LDA predicts that monoclinic Hf2Se3Te in Cm (P3m1 order) has a calculated band gap of 0.0 eV. HSE06@PBE predicts that trigonal RbCs5Br6 in P-3m1 has a calculated band gap of 5.5 eV. r2SCAN predicts that Lu2PdGa8 in P4/mmm has a calculated band gap of 0.0 eV. Experimentally, SnS0.75Se0.25 (alloy, orthorhombic, Pnma) has a smallest direct gap of 1.2 eV (film, UV-Vis transmission). LDA predicts that monoclinic Sn4SeS3 in Pm has a calculated band gap of 0.6 eV. PBE gives tetragonal HgPbCs2Br6 in P4/mmm a calculated band gap of 0.0 eV. r2SCAN predicts that Al4ZrC4 in P-3m1 (at 4 GPa) has a calculated band gap of 0.0 eV. PBE predicts that orthorhombic HgZn2MgSe4 in Pmm2 (+0.5% biaxial strain in the (001) plane) has a calculated band gap of 0.7 eV. PW91 gives a sheet of Mo3Se5S (-0.75% biaxial strain in its plane) a calculated band gap of 1.6 eV. LDA gives BiF5 in I4/m a calculated band gap of 1.8 eV. PBEsol gives a sheet of GeBi2S2Te2 (+3.2% uniaxial strain in its plane, at right angles to a shortest lattice vector) a calculated band gap of 0.7 eV. When ZnS (P63mc) is measured, the band gap is 3.85 eV (4H). HSE06 gives 4H-ZnS in P63mc a calculated band gap of 3.4 eV. PBE predicts that Zr3MoN4 in Cmmm (at 3 GPa) has a calculated band gap of 0.0 eV. In experiments on GaSe (phase not stated), the band gap is 2.09 eV (298 K). PBEsol predicts that tetragonal GaSe in I4/mcm has a calculated band gap of 0.0 eV. As measured, Al4C3 (R-3m) has a band gap of 3.0 eV (approximate value). HSEsol gives rhombohedral Al4C3 in R-3m a calculated band gap of 2.1 eV. HSEsol gives trigonal Sn4Ge2Se3Te3 in P3m1 (+4.5% shear strain between [0001] and [11-20]) (remark: doubtful: the gap is so narrow that the bands may be crossed or inverted) a calculated band gap of 0.1 eV. As measured, AgF (Fm-3m) has a band gap of 2.8 eV. revPBE+SOC predicts that rock-salt AgF in Fm-3m has a calculated band gap of 0.0 eV.